Computed values

With r2SCAN, we obtain for Ag2Ga2SSe3 [C2] (+1.6% biaxial strain in the (001) plane, other dimensions held) a total energy per atom referenced to zero strain of 4.969 meV/atom and a half-trace of the in-plane stress tensor (compression negative) of 2.017 GPa.
Calculations on 2H-SiC (applied [11-20]–[1-100] shear of +2.4%) with GFN1-xTB (tight binding) (remark: without LO-TO splitting) yield a highest phonon wavenumber at q = 0 (without LO–TO splitting) of 713 1/cm. When unstrained SiC (3C (zinc blende), F-43m) is measured, the highest zone-centre phonon is 797.5 cm⁻¹ (292 K, FTIR reflectance).
With HSE06, we obtain for CuAu2AgIn [P3m1] an atomic volume of 19 A^3/atom.
With PBEsol, we obtain for Rb2InBiBr6 [R3] an atomic volume of 39 A^3/atom.
With HSE06, we obtain for HfMoGe [Pnma] (under biaxial strain of +0.5% in the (010) plane) an electronic DOS in a window of about ±0.4 eV centered on the Fermi energy of 0.334 states/eV per atom, a total energy per atom referenced to zero strain of 0.740 meV/atom and a half-trace of the in-plane stress tensor (compression negative) of 1.373 GPa.
With HSE06, we obtain for Nb2Sn [Cmmm] a θD from the mean sound velocity of 333.9 K.
With PBEsol, we obtain for Rb2InBiI6 [R-3] (remark: without LO-TO splitting) a highest phonon wavenumber at q = 0 (without LO–TO splitting) of 109 1/cm.
Calculations on In3P2As [C2/m] with PET-OMAD-S (machine-learned potential) yield a ΔHf of -0.1 eV atom⁻¹.
Calculations on PdIn2 [Fm-3m] with LDA (remark: doubtful) yield an electronic DOS in a window of about ±0.4 eV centered on the Fermi energy of 0.327 states/eV per atom.
With HSE06+D3(BJ), we obtain for Y2GeBrCl [C2/m] an atomic volume of 27 A^3/atom.
Calculations on Pb3FeNb2O9 [P-3m1] with LDA yield a magnetic moment per atom of 0.0 μB/atom.
Calculations on MgPb3S3Se [R3m] with HSE06 yield an atomic volume of 25 A^3/atom.
Calculations on Ti4RuAlC2 [P-6m2] with PET-OMat-S (machine-learned potential) (remark: without LO-TO splitting) yield a highest phonon wavenumber at q = 0 (without LO–TO splitting) of 605 1/cm.
Calculations on 2H-AuAlO2 [P63/mmc] with r2SCAN yield an atomic volume of 11 A^3/atom.
With PBEsol, we obtain for Be4ZrTi [Immm] an electronic DOS in a window of about ±0.2 eV centered on the Fermi energy of 0.544 states/eV per atom, a Hill-averaged shear modulus GH of 101.4 GPa, a Young's modulus E in the Hill approximation of 239.1 GPa, a polycrystalline Poisson's ratio ν (Hill average) of 0.179, a polycrystalline P-wave velocity of 8.096 km/s and a S-wave velocity of the polycrystalline material of 5.061 km/s.
Calculations on Ruddlesden-Popper Ba2SnO4 [I4/mmm] (+4.5% uniaxial strain along [100]) with r2SCAN (remark: without LO-TO splitting) yield a highest phonon wavenumber at q = 0 (without LO–TO splitting) of 633 1/cm.
With r2SCAN, we obtain for TaPtZn2 [P4mm] an atomic volume of 15 A^3/atom.
With r²SCAN+D3(BJ)-ATM, we obtain for In2GaAl3P6 [P31m] an atomic volume of 22 A^3/atom.
With SCAN, we obtain for BaPdSi2 [R-3m] an electronic DOS in a window of about ±0.2 eV centered on the Fermi energy of 0.339 states/eV per atom and a Fermi velocity averaged over the Fermi surface of 5.735 10⁵ m/s.
With PBEsol+DMFT, we obtain for MnFe2Ni [I4/mmm] a largest local d moment surviving at long times in the paramagnet of 1.595 μB, a largest instantaneous d-shell moment m_inst of 2.553 μB and a quasiparticle mass renormalization of 2.949.
Calculations on WPtCu [P4/nmm] (under biaxial strain of -1% in the (110) plane) with PBEsol yield a min. optical phonon freq. at Γ (imag. as negative) of 53.99 1/cm.
With GAM, we obtain for Mg2STe [P3m1] an atomic volume of 29 A^3/atom.
Calculations on Rh2PdAl [P4/mmm] with PBEsol yield a ΔHf of -0.5 eV atom⁻¹.
With PBEsol, we obtain for Ru3Al5 [Amm2] a min. optical phonon freq. at Γ (imag. as negative) of 106.8 1/cm, an electron-phonon interaction constant lambda of 0.827 and an electronic MFP λe (T = 300 K) of 2.747 nm.